Simulation summary

| crystal | space group | method | remark | result | experiment |
|---|---|---|---|---|---|
| CoNi | P-6m2 | r2SCAN meta-GGA | - | maximum local magnetic moment 1.98 μ_B; magnetisation μ0M 1.41 T; magnitude of the spin polarisation of the Fermi-level density of states 71 %; energy gain of the FM state over the most stable alternative spin configuration 110 meV per magnetic atom | Co0.5Ni0.5 (alloy, Fm-3m): saturation moment per atom 1.14 μB; CoNi (Fm-3m): ordered moment 1.8 μB (for Co, neutron diffraction) |
| Ti3NbGe2 | I4mm | r2SCAN meta-GGA | - | maximum local magnetic moment 0.54 μ_B; magnetisation μ0M 0.00 T; magnitude of the spin polarisation of the Fermi-level density of states 0.00 %; energy gain of the FM state over the most stable alternative spin configuration -15 meV per magnetic atom | - |
| BaCoInO4 | P21 | r2SCAN+U | - | maximum local magnetic moment 2.76 μ_B; magnetisation μ0M 0.00 T; energy gain of the FM state over the most stable alternative spin configuration -123 meV per magnetic atom | - |
| Ba2In2SnN4 | P4/mmm | r2SCAN meta-GGA | the magnetic order is undecided | maximum local magnetic moment 0.07 μ_B; magnetisation μ0M 0.06 T; magnitude of the spin polarisation of the Fermi-level density of states 21 %; energy gain of the FM state over the most stable alternative spin configuration 4 meV per magnetic atom | - |
| TaV2In | F-43m | r2SCAN meta-GGA | - | maximum local magnetic moment 2.01 μ_B; magnetisation μ0M 0.01 T; magnitude of the spin polarisation of the Fermi-level density of states 21 % | - |
| Zr2W3Mn | P63/mmc | r2SCAN meta-GGA | - | maximum local magnetic moment 2.85 μ_B; magnetisation μ0M 0.00 T; magnitude of the spin polarisation of the Fermi-level density of states 0.00 %; energy gain of the FM state over the most stable alternative spin configuration -91 meV per magnetic atom | - |
| Mn3WO6 | R-3 | r2SCAN+U | the magnetic order is undecided | maximum local magnetic moment 4.14 μ_B; magnetisation μ0M 0.49 T; energy gain of the FM state over the most stable alternative spin configuration -13 meV per magnetic atom | Mn3WO6 (Ni3TeO6-type, R3): ordered moment 4.4 μB (for Mn, 5 K, neutron powder diffraction) |
| Mn2NiGe | I-4m2 | r2SCAN meta-GGA | - | maximum local magnetic moment 3.60 μ_B; magnetisation μ0M 0.05 T; magnitude of the spin polarisation of the Fermi-level density of states 3 %; energy gain of the FM state over the most stable alternative spin configuration -164 meV per magnetic atom | - |
| Cu2NbO4F | P21/c | r2SCAN+U+rVV10 | - | maximum local magnetic moment 0.68 μ_B; magnetisation μ0M 0.00 T; energy gain of the FM state over the most stable alternative spin configuration -20 meV per magnetic atom | - |
| CoPtGa2O6 | Pbam | r2SCAN+U | - | maximum local magnetic moment 2.58 μ_B; magnetisation μ0M 0.00 T; energy gain of the FM state over the most stable alternative spin configuration -11 meV per magnetic atom | - |
| Fe3Au | Pm-3n | r2SCAN meta-GGA | - | maximum local magnetic moment 3.06 μ_B; magnetisation μ0M 1.91 T; magnitude of the spin polarisation of the Fermi-level density of states 33 %; energy gain of the FM state over the most stable alternative spin configuration 203 meV per magnetic atom | - |
| Mn3Sc2In6Al13O36 | Cm | r2SCAN meta-GGA | - | maximum local magnetic moment 2.96 μ_B; magnetisation μ0M 0.08 T; energy gain of the FM state over the most stable alternative spin configuration -213 meV per magnetic atom | - |
| Y2Sc3Ni3 | Pccn | r2SCAN meta-GGA | the magnetic order is undecided | maximum local magnetic moment 0.08 μ_B; magnetisation μ0M 0.04 T; magnitude of the spin polarisation of the Fermi-level density of states 2 %; energy gain of the FM state over the most stable alternative spin configuration 2 meV per magnetic atom | - |
| La6VN | P21/m | r2SCAN meta-GGA | - | maximum local magnetic moment 0.17 μ_B; magnetisation μ0M 0.00 T; magnitude of the spin polarisation of the Fermi-level density of states 1 %; energy gain of the FM state over the most stable alternative spin configuration 6 meV per magnetic atom | - |
| GeRu2O7 | C2221 | r2SCAN+rVV10 | - | maximum local magnetic moment 1.05 μ_B; magnetisation μ0M 0.00 T | - |
| Ag2MnSe3S | P21/m | r2SCAN+rVV10 | - | maximum local magnetic moment 4.12 μ_B; magnetisation μ0M 0.00 T; magnitude of the spin polarisation of the Fermi-level density of states 0.00 %; energy gain of the FM state over the most stable alternative spin configuration -24 meV per magnetic atom | - |
| TiW2O7 | I-4m2 | HSE06+D3 | - | maximum local magnetic moment 0.24 μ_B; magnetisation μ0M 0.04 T | - |
| Co2IrBi | C2/m | r2SCAN+rVV10 | the magnetic order is undecided | maximum local magnetic moment 2.12 μ_B; magnetisation μ0M 0.71 T; magnitude of the spin polarisation of the Fermi-level density of states 36 %; energy gain of the FM state over the most stable alternative spin configuration 0.0 meV per magnetic atom | - |
| LaTiAs2 | Pbcm | r2SCAN+rVV10 | the magnetic order is undecided | maximum local magnetic moment 0.22 μ_B; magnetisation μ0M 0.00 T; magnitude of the spin polarisation of the Fermi-level density of states 0.00 %; energy gain of the FM state over the most stable alternative spin configuration -1 meV per magnetic atom | - |
| Sr3Nb2As4 | C2/c | r2SCAN meta-GGA | - | maximum local magnetic moment 0.48 μ_B; magnetisation μ0M 0.09 T; magnitude of the spin polarisation of the Fermi-level density of states 43 %; energy gain of the FM state over the most stable alternative spin configuration 4 meV per magnetic atom | - |
| Li3ScNi2 | P4/mmm | r2SCAN meta-GGA | the magnetic order is undecided | maximum local magnetic moment 0.30 μ_B; magnetisation μ0M 0.05 T; magnitude of the spin polarisation of the Fermi-level density of states 20 %; energy gain of the FM state over the most stable alternative spin configuration 1 meV per magnetic atom | - |
| ScTiCo6 | Fm-3m | r2SCAN meta-GGA | - | maximum local magnetic moment 1.45 μ_B; magnetisation μ0M 0.79 T; magnitude of the spin polarisation of the Fermi-level density of states 85 % | - |
| Hf2Ti3Fe8Sb3 | Pm-3m | r2SCAN meta-GGA | - | maximum local magnetic moment 1.66 μ_B; magnetisation μ0M 0.00 T; magnitude of the spin polarisation of the Fermi-level density of states 0.00 % | - |
| Mn2Fe2O7 | Fd-3m | r2SCAN meta-GGA | - | maximum local magnetic moment 3.92 μ_B; magnetisation μ0M 0.45 T; energy gain of the FM state over the most stable alternative spin configuration -120 meV per magnetic atom | - |